Calculated properties

crystal; space group; case; theory; remark; result; measured
barium strontium hafnium oxide (BaSrHf2O6); No. 123; P4/mmm ordering, 67% unlike pairs; r2SCAN; -; computed band gap Eg 4.25 eV; -
Ge1 Ni3 Pt1 Si1; No. 156; -; PBEsol; -; "density of states within about 0.2 eV of the Fermi energy 0.552 states/eV per atom; intraband plasma frequency ωp (isotropic average) 5.101 eV; ab-plane unscreened plasma frequency 5.527 eV; Drude ħω_p (c-axis component) 4.120 eV; directionally averaged resistivity–mean free path product 9.373 10⁻¹⁶ Ω m²; ρλ figure of merit for basal-plane transport 8.160 10⁻¹⁶ Ω m²"; -
tin silicide (Sn7Si5); No. 156; -2.4% axial strain in the [11-20] direction; PBEsol; doubtful: the k-mesh, or the interpolation on it, may be too coarse; density of states within about 0.4 eV of the Fermi energy 0.212 states/eV per atom; -
aluminum antimonide; No. 63; -; revPBE; -; density of states within about 0.2 eV of the Fermi energy 0.416 states/eV per atom; -
Bi1 F1 O2 Sr1; -; 2D form; LDA; -; computed band gap Eg 1.39 eV; -
Pd; Fm-3m; -; WC; -; atomic volume 14.6 Å^3/atom; volume = 14.71 Å³/atom (diffraction)
2H-YCuO2; -; -; PBE; -; "frequency of the lowest Γ-point optical mode (negative values denote imaginary frequencies) 38.35 cm^-1; mean clamped-ion dielectric constant 4.869"; -
copper beryllium arsenide (CuBe4As3); No. 187; -; PBE+D3(BJ); doubtful: it includes the strain energy of another functional's geometry; formation enthalpy 0.45 eV/atom; -
HfZrNbN3; I4mm; -; LDA; doubtful: it includes the strain energy of another functional's geometry; formation enthalpy -2.16 eV/atom; -
lanthanum ruthenium manganese oxide (La2RuMnO6); No. 225; -; PBE; doubtful: it includes the strain energy of another functional's geometry; formation enthalpy -2.20 eV/atom; -
SiCO4; P2; +3% biaxial strain in the (001) plane; SevenNet-0 (machine-learned potential); without LO-TO splitting; top zone-centre optical mode 1215 cm^-1; -
Ru-Ir-Co compound RuIrCo; No. 44; -2.4% axial strain in the [001] direction; PBEsol; -; net spin moment 0.26 μB/atom; -
lanthanum lead titanium oxide (La2PbTiO6); No. 148; -; PBEsol; -; ΘD (elastic) 330.8 K; -
MgZn2; Fd-3m; on the lattice of MgCu2; PBEsol; -; frequency of the lowest Γ-point optical mode (negative values denote imaginary frequencies) 95.25 cm^-1; -
wurtzite gallium(III) phosphide; -; (0001) in-plane biaxial strain of +0.75%; PBEsol; without LO-TO splitting; top zone-centre optical mode 364 cm^-1; unstrained GaP (zinc blende, F-43m): highest zone-centre phonon = 367 cm⁻¹ (Raman spectroscopy)
Bi1 Sb1 Te4; No. 12; -; PET-MAD-S 1.6 (machine-learned potential); -; formation enthalpy -0.07 eV/atom; -
Fe-Ni compound FeNi2; No. 65; -; PBE; -; "density of states within about 0.2 eV of the Fermi energy 0.833 states/eV per atom; degree of spin polarisation around EF -62.25 %; largest atomic spin magnetic moment 2.756 Bohr magnetons"; -
Mn-Co-Pt-Ni compound MnCoPtNi; No. 47; (001) in-plane biaxial strain of +3%; SevenNet-0 (machine-learned potential); -; atomic volume 12.9 Å^3/atom; -
Cr3Fe3Sn2; Amm2; -; SevenNet-l3i5 (machine-learned potential); without LO-TO splitting; top zone-centre optical mode 280 cm^-1; -
cubic STO; No. 221; +3% uniaxial deformation along [111], cell otherwise fixed; rSCAN; -; hole effective mass (harmonic mean over directions) 1.216 m0; -
SnMoO5; P21/m; -; rev-vdW-DF2; -; formation enthalpy -1.88 eV/atom; -
Ag-Cu-Al compound Ag2Cu3Al3; No. 12; -; vdW-DF-cx; -; density of states within about 0.2 eV of the Fermi energy 0.223 states/eV per atom; -
calcium zirconium tin oxide (Ca2ZrSnO6); No. 87; -; PBE; -; average electron effective mass 0.54 m0; -
Sr3CaNi2O6; Cm; -; PBE+U; -; formation enthalpy -2.36 eV/atom; -
B1 Cs1 F6 Ni1; No. 74; -; PBE+U; -; atomic volume 13.0 Å^3/atom; -
ordered Mg0.5Cd0.5Te; No. 160; -; HSE06@PBE; -; computed band gap Eg 1.92 eV; -
SnWO5; I4mm; at 6 GPa; r2SCAN; -; computed band gap Eg 2.52 eV; -
Fe-Co compound Fe7Co; No. 12; +3% axial strain in the [001] direction; PBE; -; "unit-cell edge length a 4.901 Å; lattice parameter b 15.96 Å; c 2.536 Å; mass density 8.022 g cm⁻³; mean distance to the closest neighbouring atom 2.446 Å; minimum first-shell coordination distance d_min of Co 2.446 Å"; -
wurtzite mercuric telluride; No. 186; -; PBEsol; -; "Hill shear modulus 13.78 GPa; E_VRH 37.25 GPa; C11 61.38 GPa; C12 35.55 GPa; C13 27.33 GPa; C33 72.84 GPa"; HgTe (F-43m): shear modulus = 14.7 GPa, Young's modulus = 39.4 GPa (290 K, Hill average from single-crystal stiffnesses)
Ga7AlN8; P3m1; -; PBEsol+D3(BJ); -; computed band gap Eg 2.17 eV; -
strontium vanadium silver oxide (Sr4V2AgO9); No. 42; -; r2SCAN; -; net spin moment 0.06 μB/atom; -
SnSSe; P2/m; +2% uniaxial strain along [001]; PBE+D3(BJ); without LO-TO splitting; top zone-centre optical mode 298 cm^-1; -